Crystal  Symmetry  Case  Method  Remark  Result  expt.
monoclinic Sr6FeIr2O12  C2/m, no. 12  -  PBE+U  -  a 16.80 Å; b-axis lattice constant 5.591 Å; c 6.948 Å; conventional unit cell angle β 113.8 degrees  -
CoZnVGe2  Pmma  -  PBE  -  average volume per atom 14.6 Å3/atom  -
SnGeSi10  Cm  -  PET-OMat-S (machine-learned potential)  -  bulk modulus 76 GPa  -
trigonal CdHg2SeTe2  P3m1, no. 156  -  PET-OMAD-S+D3(BJ) (machine-learned potential)  -  average volume per atom 31.3 Å3/atom  -
In3Sb3SeTe8  Cm  -  PBE+D3(BJ)  -  heat of formation -0.21 eV/atom  -
cubic Al4Sb3As  P-43m, no. 215  -  PET-OMat-S (machine-learned potential)  -  heat of formation -0.21 eV/atom  -
HfZrSe2Te2  -  2D form  PBE  doubtful  electronic DOS in a window of about ±0.2 eV centered on the Fermi energy 0.176 states/eV per atom  -
Mo2CoS4  C2/m  +0.5% biaxial strain in the (001) plane  PBEsol  -  average volume per atom 14.7 Å3/atom  unstrained Mo2CoS4 (C2/m): volume = 15.82 Å³/atom (diffraction)
trigonal AlBN2  P3m1, no. 156  (0001)-plane biaxial strain: -3.6%, cell clamped out of plane  HSE06@PBE  -  theoretical band gap Eg 5.09 eV  -
hexagonal Au2Nb3S6Te  P-62m, no. 189  -  PET-OMAD-S (machine-learned potential)  -  average volume per atom 18.6 Å3/atom  -
L12 scandium trialuminide  -  -  LDA  -  electronic DOS in a window of about ±0.2 eV centered on the Fermi energy 0.300 states/eV per atom; average vF 7.672 10⁵ m/s  -
monoclinic AlVAs2I2  Cm, no. 8  -4.5% axial strain in the [010] direction  LDA  -  electronic DOS in a window of about ±0.2 eV centered on the Fermi energy 0.512 states/eV per atom; highest spin moment of any atom 0.000 Bohr magnetons  -
cubic Ga3AlN4  P-43m, no. 215  +0.8% (001) biaxial strain  PBEsol  -  theoretical band gap Eg 2.22 eV  Al0.25Ga0.75N (alloy, amorphous): optical gap = 4.1 eV (film, from transmission cutoff near 300 nm, UV-visible transmission)
monoclinic NbTaGa6  C2/m, no. 12  -  LDA  doubtful: it includes the strain energy of another functional's geometry  heat of formation -0.30 eV/atom  -
SrZrO3  P4mm  -  PBE  -  theoretical smallest direct gap 3.662 eV  -
tetragonal HZO (HfZrO4)  I41/a, no. 88  -  HSE06@PBE  -  theoretical band gap Eg 6.26 eV  -
Bi2GaInS6  P-6m2  +1.5% uniaxial strain along [0001]  PBEsol  doubtful: the gap is so narrow that the bands may be inverted  effective mass of electrons 0.29 m0  -
YAlO3  R32  +2% biaxial strain in the (0001) plane  r2SCAN  -  average volume per atom 11.6 Å3/atom  unstrained YAlO3 (P63/mmc): volume = 12.34 Å³/atom (diffraction)
LaLuO3  R-3c  at 4 GPa  PBE0@PBE  -  theoretical smallest direct gap 7.121 eV  LaLuO3 (Pnma): optical gap = 5.6 eV (at an unstated temperature, on a single crystal)
body-centered cubic tantalum  -  -  PBE  -  average volume per atom 18.3 Å3/atom  volume = 18.06 Å³/atom (diffraction)
orthorhombic LaBa2NbO6  Amm2, no. 38  keeping the LaPb2NbO6 lattice  PBE  -  average nearest-neighbor distance 2.158 Å; mean Ba-site bond distance (CN = 3) 2.697 Å  -
cubic magnesium peroxide  -  +0.5% (110) biaxial strain  LDA  -  density 3.408 g/cm3; average nearest-neighbor distance 1.669 Å; min. O–1NN distance 1.476 Å; longest center-to-vertex distance in the O coordination polyhedron 1.477 Å; strain perpendicular to the (110) plane -0.322 %  unstrained MgO2 (Pa-3): density = 3.3 g/cm³
cubic manganese telluride (MnTe)  Fm-3m, no. 225  +1.5% (111) biaxial strain  HSE06  not the ground state  theoretical band gap Eg 0.00 eV  unstrained MnTe (P63/mmc): band gap = 1.3 eV (approximate)
Hf2S2SeTe  -  2D form, isotropic in-plane strain of +1.2%  PBE  -  electron affinity 4.82 eV  -